Calculated properties

Crystal, Space group, System, measured, Theory, Remark, Result
tetragonal Cs2ZnCo2Se4, P4_2/nnm, -, -, r2SCAN+rVV10, -, calculated smallest direct gap 1.34 eV
cubic Rb2AgIrF6, Fm-3m, -, -, r2SCAN, -, magnetic moment per atom 0.00 μB per atom
rhombohedral Ba2LuBiO6, R-3, -, -, HSE06, -, formation enthalpy -2.46 eV/atom
tetragonal La2AuIn, P4/mmm, -, -, r2SCAN, -, formation enthalpy -0.73 eV/atom
cubic Cs2ZnMnF6, Fm-3m, -, -, r2SCAN, -, crystallographic density Dx 5.34 g/cm³; formation energy ΔEcp relative to the most competing phases 16 meV/atom; cohesive energy 4.00 eV/atom
Fe2TcO3Cl4, Immm, -, -, r2SCAN+U+rVV10, -, formation enthalpy -1.32 eV/atom
triclinic Fe2V2O7, P-1, -, -, r2SCAN+U, -, "maximum atomic magnetic moment μ_max 3.92 μ_B; saturation magnetization 0.00 T; lowest energy among non-FM spin configurations, referenced to FM -50 meV per magnetic atom"
zinc telluride, -, -, -, "a Pourbaix diagram (r2SCAN, with tabulated energies of ions and oxides)", -, maximum fraction of atoms other than O and H dissolved or released as gas at pH 7 between −0.7 and 0.7 V 100 %; volume ratio of oxygen-containing solid products to the parent phase at its least stable potential between −0.7 and 0.7 V at pH 7 0.0; maximum aqueous decomposition free energy ΔG_pbx between −0.7 and 0.7 V at pH 7 0.98 eV/atom
Na2MnF5, P4/m, -, -, r2SCAN+U, -, crystallographic density Dx 2.64 g/cm³; formation energy ΔEcp relative to the most competing phases 122 meV/atom
tetragonal HfAu2, I4/mmm, spin-restricted, -, r2SCAN, -, bulk modulus B0 170 GPa
orthorhombic Li2HgO2, Fddd, -, -, HSE06, -, calculated smallest direct gap 4.56 eV
SnH4, I41/a, -, -, rev-vdW-DF2, -, crystallographic density Dx 2.40 g/cm³; formation energy ΔEcp relative to the most competing phases 282 meV/atom
monoclinic Tl4(SeO3)(SeO4), Cm, -, -, r2SCAN+rVV10, -, bulk modulus B0 29 GPa
monoclinic Ag2FeO3, C2, -, -, r2SCAN, -, "maximum atomic magnetic moment μ_max 3.78 μ_B; saturation magnetization 0.00 T; lowest energy among non-FM spin configurations, referenced to FM -4 meV per magnetic atom"
monoclinic Be2I3Br, P2_1, -, -, r2SCAN+rVV10, -, shear elastic modulus 13 GPa; Young's modulus 31 GPa
Ti5Sn, Cmmm, -, -, r2SCAN, -, "maximum atomic magnetic moment μ_max 1.57 μ_B; saturation magnetization 0.46 T; unsigned degree of spin polarisation at EF 37 %; lowest energy among non-FM spin configurations, referenced to FM 9 meV per magnetic atom"
NaMn2F6, P-1, -, -, PBE, -, crystallographic density Dx 3.10 g/cm³; formation energy ΔEcp relative to the most competing phases 49 meV/atom; cohesive energy 4.23 eV/atom
orthorhombic LaC4, Pbam, -, -, PBE, -, atomic volume 11.1 Å³/atom
α-sodium antimony disulfide, -, -, -, r2SCAN+rVV10, -, formation enthalpy -0.81 eV/atom
monoclinic K2HgIBr3, P2_1, -, -, HSE06, -, calculated smallest direct gap 3.39 eV
tetragonal U2Os4Ir2B, I4/mmm, -, -, r2SCAN, -, magnetic moment per atom 0.12 μB per atom
hexagonal MnCoAs, P-62m, -, -, r2SCAN+rVV10, -, formation enthalpy -0.30 eV/atom
cubic Cs2CaCeI6, Fm-3m, -, -, r2SCAN+U, -, "maximum atomic magnetic moment μ_max 1.60 μ_B; saturation magnetization 0.05 T; unsigned degree of spin polarisation at EF 99 %; lowest energy among non-FM spin configurations, referenced to FM 27 meV per magnetic atom"
LiCeNi4As4, Pmma, -, -, r2SCAN, -, crystallographic density Dx 7.10 g/cm³; formation energy ΔEcp relative to the most competing phases 58 meV/atom; cohesive energy 4.19 eV/atom; N(EF) 0.56 per eV per atom
monoclinic silver tetrachloroaurate, P2_1/c, -, AgAuCl4 (C2/c): volume 24.88 Å³/atom (diffraction), rev-vdW-DF2, -, atomic volume 23.7 Å³/atom
TaWB4, P63mc, -, -, r2SCAN, -, bulk modulus B0 316 GPa
La3Mn2Fe3O12, R3, -, -, r2SCAN, the magnetic order is undecided, magnetic moment per atom 0.15 μB per atom
KSmZrO4, Pc, -, -, r2SCAN+rVV10, -, bulk modulus B0 65 GPa
FrLu2BiSe6, Cm, -, -, HSE06+D3, -, calculated smallest direct gap 2.18 eV; crystallographic density Dx 7.22 g/cm³; formation energy ΔEcp relative to the most competing phases 52 meV/atom
KAgF4, I4/mcm, -, -, DD-r2SCANH with spin-orbit coupling, -, "smallest vertical gap relative to the band gap Eg, both from DD-r2SCANH 0.16 eV"
rhombohedral AgScSe2, R-3m, -, -, r2SCAN, -, atomic volume 22.0 Å³/atom
CaGaSi, P63/mmc, -, -, r2SCAN, -, formation enthalpy -0.54 eV/atom